Computed values

- baddeleyite (zirconium oxide): DFT-r2SCAN (remark: doubtful: it includes the strain energy of another functional's geometry) formation energy from the elements -3.80 eV atom⁻¹ [experiment: formation enthalpy = -1101 kJ/mol (monoclinic)]
- cubic PbZrO3 in Pm-3m: DFT-r2SCAN electron effective mass m* 0.29 m_e
- Mg3CdZn2O6 in Cm, No. 8: PBEsol+D3 theoretical band gap 1.54 eV
- zinc(II) oxide, +4.5% shear deformation between [11-20] and [0001]: DFT (LDA) theoretical band gap 0.76 eV [experiment: unstrained ZnO (P63mc): band gap = 3.44 eV]
- AuCuSn2 in P3m1, No. 156: DFT-PBE DOS near EF (about ±0.4 eV) 0.349 states/eV per atom
- CrSi2 in P6422, +1.2% uniaxial strain along [0001]: DFT-PBEsol cell length a 4.355 Å, unit-cell edge length c 6.391 Å, density 5.133 g/cm^3, mean nearest-neighbour distance 2.473 Å, minimum first-shell distance around Si 2.472 Å, longest Si–X distance (X = first-shell neighbor) 2.517 Å [experiment: unstrained CrSi2 (C40, P6222): a = 4.42, c = 6.35 Å; unstrained CrSi2 (hexagonal, P6222): density = 5 g/cm³ (theoretical density)]
- pyrophanite (manganese(II) titanate), +3.38% shear deformation between [1-100] and [11-20]: DFT-PBE largest single-site spin moment (m_max) 4.305 μ_B, strain-induced change in total energy 2.791 meV atom⁻¹, shear stress 2.412 GPa [experiment: unstrained MnTiO3 (trigonal, R-3): ordered moment = 4.55 μB (for Mn, 4.2 K)]
- Ni6InAs in P4/mmm, No. 123: MACE-MPA-0 (machine-learned potential) second-order elastic constant C44 88.64 GPa
- perovskite potassium trifluorozincate in Pm-3m, No. 221, under uniaxial strain of +2% in the [001] direction, other dimensions fixed: DFT-PBE theoretical direct band gap 5.457 eV
- hafnium orthosilicate in P21, No. 4: DFT-PBEsol atomic volume 20.8 Å³ per atom [experiment: HfSiO4 (I41/amd): volume = 10.73 Å³/atom (diffraction)]
- NbTi3O8 in P2/m, No. 10, -1% (010) biaxial strain: MACE-MPA-0 (machine-learned potential) atomic volume 11.0 Å³ per atom
- TiCu in P-6m2: DFT (LDA) formation energy from the elements 0.08 eV atom⁻¹ [experiment: TiCu (P4/nmm): formation enthalpy = -22.2 kJ/mol (powder, calorimetry)]